Computed values

Crystal  Theory  Remark  Result  experimental value
cubic ScB12(100)/defect chalcopyrite ZnAl2Te4(100) interface  r2SCAN+rVV10  this method failed a lab check: work of separation  separation work 0.403 J/m2  -
pyrochlore Bi2Ru2O7(100)/cubic Cu3Au(100) interface  r2SCAN+rVV10  -  separation work 1.66 J/m2; shortest nearest-neighbor distance across the interface 1.91 angstrom; contact potential difference (CPD) -0.230 eV  -
indium arsenide  r2SCAN meta-GGA  -  shear modulus G 29 GPa; Young's modulus (Y) 74 GPa  shear modulus 29.5 GPa (isotropic average of measured elastic constants), Young's modulus 74 GPa
trigonal Li2CeP2(0001) grown on cubic InP(111)B  r2SCAN+rVV10 with HSE06 band edges  -  band offset VBM(Li2CeP2) − VBM(InP) -0.860 eV; band offset CBM(Li2CeP2) − CBM(InP) -0.807 eV  -